SnPtSe4 in P-3m1, #164 by PBE+D3(BJ) => density of states within about 0.2 eV of the Fermi level 0.164 states/eV per atom
Li2AuSn in F-43m, #216, at 4.5 GPa by GGA-PBEsol => density of states within about 0.2 eV of the Fermi level 0.236 states/eV per atom, mean Fermi velocity 10.97 10⁵ m/s, Drude plasma energy (mean over directions) 6.980 eV, resistivity times mean free path, ρλ (mean over directions) 11.44 10⁻¹⁶ Ω m²
Ta3Ge4Si2 in C2, #5, +1.5% shear strain between [010] and [001] by r²SCAN => density of states within about 0.2 eV of the Fermi level 0.360 states/eV per atom, energy relative to the unstrained cell 1.356 meV/atom, shear stress 1.900 GPa
MnNi2Ge2 in Cmcm, #63 by GGA-PBE => density of states within about 0.2 eV of the Fermi level 0.436 states/eV per atom, spin polarisation near the Fermi level 6.37 %, largest spin moment on one atom 3.483 μB
AuIn3 in P63/mmc by PBE+D4 => density of states within about 0.2 eV of the Fermi level 0.394 states/eV per atom
CsLaNi4As4 in C2/m, #12 by DFT-LDA => density of states within about 0.2 eV of the Fermi level 0.648 states/eV per atom
BiVO4 in Cmmm by GGA-PBE => density of states within about 0.2 eV of the Fermi level 0.098 states/eV per atom
Pt2Ge in P63/mmc, #194 by GGA-PBEsol => density of states within about 0.2 eV of the Fermi level 0.687 states/eV per atom
InAgF2Cl2 in P4mm, #99, at 3 GPa by LDA (VWN) => density of states within about 0.2 eV of the Fermi level 0.205 states/eV per atom
TaCoNiSi2 in I-4m2, #119, on the lattice of HfCoNiSi2 by GGA-PBE => density of states within about 0.2 eV of the Fermi level 0.504 states/eV per atom, spin polarisation near the Fermi level -13.11 %, largest spin moment on one atom 0.680 μB
L12 TaIr3, +2.25% biaxial strain in the (001) plane, other dimensions held by r²SCAN => density of states within about 0.2 eV of the Fermi level 0.337 states/eV per atom, mean Fermi velocity 6.260 10⁵ m/s, energy relative to the unstrained cell 35.48 meV/atom, mean in-plane stress, positive in tension 16.13 GPa
PtAl in R-3m, #166 by r²SCAN => density of states within about 0.2 eV of the Fermi level 0.255 states/eV per atom, mean Fermi velocity 10.26 10⁵ m/s, shear modulus (Hill average) 62.54 GPa, Young's modulus (Hill average) 169.3 GPa, energy relative to the P213 structure 283.8 meV/atom, Poisson's ratio (Hill average) 0.353
GeSi3C3Sn in P3m1, #156 by GGA-PBEsol => density of states within about 0.2 eV of the Fermi level 0.149 states/eV per atom
NbPtS4, ultrathin sheet, +4.8% biaxial strain in its plane by vdW-DF-C09 (remark: doubtful: the average over energy may be far from the value at the Fermi level itself, and can even change the other way) => density of states within about 0.2 eV of the Fermi level 0.565 states/eV per atom
B2 iron rhodium in Pm-3m, #221, -4.5% biaxial strain in the (001) plane by GGA-PBEsol => density of states within about 0.2 eV of the Fermi level 1.377 states/eV per atom, mean Fermi velocity 2.939 10⁵ m/s, spin polarisation near the Fermi level -31.62 %, largest spin moment on one atom 3.052 μB, energy relative to the unstrained cell 26.57 meV/atom, mean in-plane stress, positive in tension -2.608 GPa; vs experiment: unstrained FeRh (CsCl structure, Pm-3m): ordered moment 3 μB (for Fe, neutron scattering)
LaCu3Pt2 in P6/mmm, #191 by GGA-PBEsol => density of states within about 0.2 eV of the Fermi level 0.273 states/eV per atom
Si4CGe3 in Amm2, #38, +1% uniaxial strain along [010] by GGA-PBEsol => density of states within about 0.2 eV of the Fermi level 0.128 states/eV per atom, energy relative to the unstrained cell 0.924 meV/atom, uniaxial stress, positive in tension 1.563 GPa
Si7C in P-43m, -3% biaxial strain in the (001) plane by MS2 => density of states within about 0.2 eV of the Fermi level 0.032 states/eV per atom, energy relative to the unstrained cell 23.90 meV/atom, mean in-plane stress, positive in tension -7.443 GPa
CuVS2 in P-3m1, #164 by AM05 (remark: not the ground state) => density of states within about 0.2 eV of the Fermi level 0.686 states/eV per atom, mean Fermi velocity 2.175 10⁵ m/s, largest spin moment on one atom 0.000 μB
Mo6PtNi in P4/mmm, #123 by PBE+rVV10L => density of states within about 0.2 eV of the Fermi level 0.847 states/eV per atom
CoNi2Si6 in I4/mmm, #139 by r²SCAN => density of states within about 0.2 eV of the Fermi level 0.129 states/eV per atom
NiZnInSn in P3m1 by DFT-LDA => density of states within about 0.2 eV of the Fermi level 0.466 states/eV per atom, mean Fermi velocity 7.780 10⁵ m/s
Mn2Co3Ni3 in P-4m2, #115, +2% uniaxial strain along [001], other dimensions held by GGA-PBE => density of states within about 0.2 eV of the Fermi level 1.418 states/eV per atom, spin polarisation near the Fermi level 2.43 %, largest spin moment on one atom 2.988 μB, uniaxial stress, positive in tension 3.579 GPa
HfTe2 (hafnium ditelluride) in P-3m1, #164, at 6 GPa by DFT-LDA => density of states within about 0.2 eV of the Fermi level 0.325 states/eV per atom, mean Fermi velocity 6.572 10⁵ m/s
GaAl2N2Sb in P3m1, #156 by DFT-LDA (remark: doubtful) => density of states within about 0.2 eV of the Fermi level 0.186 states/eV per atom
SnSSe, ultrathin sheet, on the lattice of WSSe by r²SCAN => density of states within about 0.2 eV of the Fermi level 0.621 states/eV per atom
ZrNiAl-type HfRuP, -3% biaxial strain in the (11-20) plane by GGA-PBE => density of states within about 0.2 eV of the Fermi level 0.553 states/eV per atom
MnAu2 in I4/mmm by DFT-LDA => density of states within about 0.2 eV of the Fermi level 0.359 states/eV per atom, mean Fermi velocity 7.296 10⁵ m/s, spin polarisation near the Fermi level -8.59 %, largest spin moment on one atom 3.756 μB; vs experiment: ordered moment 3 μB (CaC2 type, for Mn)
V2MoReS8, ultrathin sheet, +4.5% uniaxial strain in its plane, at right angles to a shortest lattice vector, other dimensions held by r²SCAN => density of states within about 0.2 eV of the Fermi level 0.299 states/eV per atom
CoCuSi2 in Pmc21, #26, +2% biaxial strain in the (001) plane by WC => density of states within about 0.2 eV of the Fermi level 0.324 states/eV per atom
WSeTe in P3m1, #156 by r²SCAN+rVV10 (remark: doubtful) => density of states within about 0.2 eV of the Fermi level 0.261 states/eV per atom
PtRu5 in Pmmm, #47 by GGA-PBE => density of states within about 0.2 eV of the Fermi level 1.079 states/eV per atom